DFT results

At the HSE06 level, Na2TlSn2Cl7 (space group Imm2) shows a calculated least direct gap of 2.48 eV, a calculated band gap with spin-orbit coupling of 2.35 eV and a calculated least direct gap with spin-orbit coupling of 2.35 eV. At the GW (G0W0 from r2SCAN) level, SrGe2O5 (space group C2/c) shows a calculated least direct gap of 5.21 eV, a quasiparticle weight at valence top of 0.78, a quasiparticle weight at conduction bottom of 0.84, a calculated band gap with spin-orbit coupling of 5.17 eV and a calculated least direct gap with spin-orbit coupling of 5.22 eV. At the HSE06 level, Na2Cd2Se2S (space group C2/m) shows a calculated least direct gap of 2.20 eV and a calculated band gap with spin-orbit coupling of 2.14 eV. According to HSE06, NaCeZrS4 (space group Imma) has a calculated least direct gap of 1.85 eV. At the HSE06 level, PbCdO3 (space group R-3) shows a calculated least direct gap of 1.14 eV, a calculated band gap with spin-orbit coupling of 1.13 eV and a calculated least direct gap with spin-orbit coupling of 1.13 eV. At the HSE06 level, CsKPbO3 (space group C2/c) shows a calculated least direct gap of 2.86 eV, a calculated band gap with spin-orbit coupling of 2.87 eV and a calculated least direct gap with spin-orbit coupling of 2.87 eV. According to HSE06, Li2IrCl6 (space group R-3) has a calculated least direct gap of 1.25 eV. At the HSE06 level, BaCeO3 (space group Pm-3m) shows a calculated least direct gap of 4.49 eV, a calculated band gap with spin-orbit coupling of 3.97 eV and a calculated least direct gap with spin-orbit coupling of 4.28 eV. Experiment gives BaCeO3 (Pnma) a band gap of 4.1 eV (optical absorption) and an optical gap of 4.1 eV (at an unstated temperature, by optical absorption spectroscopy). According to HSE06, Tl2Ni2TeO6 (space group C2/m) has a calculated least direct gap of 2.24 eV and a calculated band gap with spin-orbit coupling of 1.73 eV. According to HSE06, V4Rh5Sb5 (space group I-4) has a calculated least direct gap of 1.42 eV, a calculated band gap with spin-orbit coupling of 1.22 eV and a calculated least direct gap with spin-orbit coupling of 1.40 eV. At the HSE06 level, RbBiMn2Cl8 (space group P-1) shows a calculated least direct gap of 4.09 eV and a calculated band gap with spin-orbit coupling of 3.19 eV. At the HSE06 level, K3In2As3 (space group Cmce) shows a calculated least direct gap of 1.44 eV and a calculated band gap with spin-orbit coupling of 1.43 eV.